Calculated properties

Sc2Pt (Pnma, No. 62), (001)-oriented surface, 16.5 Å thick film / DFT (PBE) / DOS near EF (about ±0.4 eV) 1.062 states/eV per atom
TiNiSi4 (R-3m), (11-20) surface, 5.5 Å film / DFT (PBEsol) / nearest-neighbor distance averaged over all atoms 2.324 angstrom / geometric slab thickness excluding atomic radii 3.766 angstrom / shortest interatomic distance 2.254 angstrom
alpha-cristobalite SiO2 (P41212), (100) surface, 10.0 Å film / hybrid DFT (HSE06) / calculated Eg^dir 3.862 eV; vs measured: bulk SiO2 (P42/mnm): optical gap = 8.75 eV (single crystal, 290 K, optical absorption threshold)
TiNbAlC (P-6m2, No. 187), (11-20)-oriented surface, 6.1 Å thick film / DFT (r2SCAN) / DOS near EF (about ±0.2 eV) 0.605 states/eV per atom
RuCoSi2 (P4/mmm, No. 123), (110)-oriented surface, 6.2 Å thick film / DFT (PBE) / nearest-neighbor distance averaged over all atoms 2.397 angstrom / geometric slab thickness excluding atomic radii 4.179 angstrom / shortest interatomic distance 2.295 angstrom
niccolite (nickel monoarsenide), v_Ni^{0} defect, periodic cell with 32 atoms / DFT (r2SCAN) / DOS near EF (about ±0.4 eV) 0.504 states/eV per atom
beta-titanous chloride (P63/mcm, No. 193), v_Ti^{0} defect, 24-atom supercell, Ti-rich conditions / PET-OMat-S (machine-learned potential) (remark: doubtful: it includes the strain energy of another functional's geometry) / formation energy 2.96 eV
Mg3CdZn2O6 (Cm, No. 8) / DFT (PBEsol) (remark: doubtful) / hole effective mass (harmonic mean over directions) 1.287 m₀
TiSnS4 (Cm, No. 8), sheet, 3-layer stack / r²SCAN+rVV10 (remark: doubtful) / electron affinity χ 6.42 eV
Bi3SbSeTe5 (Cm, No. 8), sheet, thickness 1 layer / optB88-vdW / hole effective mass (harmonic mean over directions) 0.460 m₀
La2Ni2In (P4/mbm, No. 127), v_In^{0} defect, vs. pure elements, 30 atoms/cell / DFT (r2SCAN) / formation energy 1.65 eV
NbWS4 (Cm), sheet, 2 layers / PBE+D3(BJ) / DOS near EF (about ±0.2 eV) 0.458 states/eV per atom